OFR2 predicts that substitutional Rh (Rh_Ge) (site 2 of 2) in Ge-III (1/24 substitution) (remark: doubtful: it includes the strain energy of another functional's geometry) has a substitution energy of 0.99 eV. HISS gives neutral Cu on the Sn site (Cu_Sn) (site 1 of 3) in AgCa2Cu3Sn4 (#115) (calculated in a cell of 30 atoms) a mean density of states in a window of roughly ±0.4 eV centred on EF of 0.333 states/eV per atom. r2SCAN+rVV10 gives HfNiSi2Ti (100) (#119) (d_slab = 9.5 Å) an E_surf of 1.95 J m⁻². WC predicts that KRhSe2 (11-20) (#160) (d_slab = 3.8 Å) (remark: doubtful: it includes the strain energy of another functional's geometry) has an E_surf of 0.61 J m⁻². GGA-PBEsol gives ILi (#186) a lattice parameter along the a axis of 4.496 Å, a c lattice constant of 7.266 Å, a theoretical density of 3.495 g/cm³, an average nearest-neighbor distance ⟨dNN⟩ of 2.742 Å and an average nearest-neighbor distance around Li (CN = 4) of 2.744 Å. In the lab, ILi (Fm-3m) shows a density of 4.06 g/cm³ (298 K). In the lab, ILi (P63mc) shows a = 4.514, c = 7.311 Å (film, X-ray diffraction). r²SCAN gives a neutral As vacancy (site 2 of 4) in InAl3As4 (P3m1) (32-atom cell) an average outward breathing displacement of the defect's nearest neighbours of -0.143 Å and a max. displacement of host atoms of 0.844 Å. DFT-LDA gives Mg6NSi2 (111) (#225) (d_slab = 4.9 Å) (remark: doubtful) a mean density of states in a window of roughly ±0.2 eV centred on EF of 0.409 states/eV per atom. HSE predicts that a neutral Sb vacancy (V_Sb) (site 4 of 4) in As2Ga7PSb4 (#44) (calculated in a cell of 28 atoms) has a computed energy gap between occupied and unoccupied states of 0.000 eV. r2SCAN+rVV10 gives Al3Cr2 (110) (#213) (d_slab = 9.1 Å) an electron work function of 4.30 eV. r²SCAN predicts that O-site N (N_O) in Ca4Cl6O (#186) (1/4 substitution) (remark: doubtful) has a maximum atom-resolved spin moment of 0.795 μ_B. GGA-PBEsol gives AsPRh (#4) a lowest optical phonon frequency at Γ (imaginary shown as negative) of 115.9 cm^-1. SOGGA predicts that the (100) surface of SrAuP (Immm) (4.3 Å film) has an ionization potential of 3.68 eV. mBEEF predicts that the (11-20) surface of SrPdGa2 (R-3m) (8.6 Å film) (remark: doubtful: it includes the strain energy of another functional's geometry) has an E_surf of 0.89 J m⁻². GGA-PBEsol gives LaAg (Pnma) a ΔEf of -0.24 eV atom⁻¹. r²SCAN gives Br substituting for Se in Sc2S2Se (Immm) (1 in 7) a lattice parameter along the a axis of 3.771 Å, a cell parameter along the b axis of 5.120 Å, a c lattice constant of 11.73 Å, an avg. dopant–NN distance (4 neighbors) of 2.845 Å and a lattice volume change on a per-atom basis of -0.714 %. rev-vdW-DF2 gives La2PPd6 (#166) a mean density of states in a window of roughly ±0.2 eV centred on EF of 0.559 states/eV per atom. BLYP predicts that the (101) surface of HgS (P42/mnm) (14.4 Å film) has a CBM depth below vacuum of 3.67 eV. HSE predicts that Si-site As (As_Si) in CoGeSiZr (#160) (12.5% As-doped) has a mean density of states in a window of roughly ±0.4 eV centred on EF of 0.385 states/eV per atom. r2SCAN+SOC predicts that Nb5Pd2 (100) (#139) (d_slab = 6.6 Å) has an electron work function of 3.74 eV. HSEsol predicts that Al4AsGaSb4 (100) (#44) (d_slab = 8.6 Å) has an ionization potential of 5.36 eV. rev-vdW-DF2 predicts that Sn substituting for Nb in a sheet of PdNb2Te6 (1 in 6) (remark: doubtful: it includes the strain energy of another functional's geometry) has a substitution energy of 2.23 eV. HSE03 gives a neutral interstitial Ar atom (Ar_i) in Th3P4-type La3Te4 (calculated in a cell of 28 atoms) a mean density of states in a window of roughly ±0.4 eV centred on EF of 0.528 states/eV per atom. r²SCAN predicts that B3Ir2 (10-10) (#194) (d_slab = 10.7 Å) has an average nearest-neighbor distance ⟨dNN⟩ of 2.066 Å, a slab thickness between the outermost nuclei of 8.714 Å and a smallest interatomic separation of 1.885 Å. SOGGA gives W substituting for Ta in TiTa2B4 (Immm) (1 in 10) (remark: doubtful: it includes the strain energy of another functional's geometry) a substitution energy of 0.74 eV.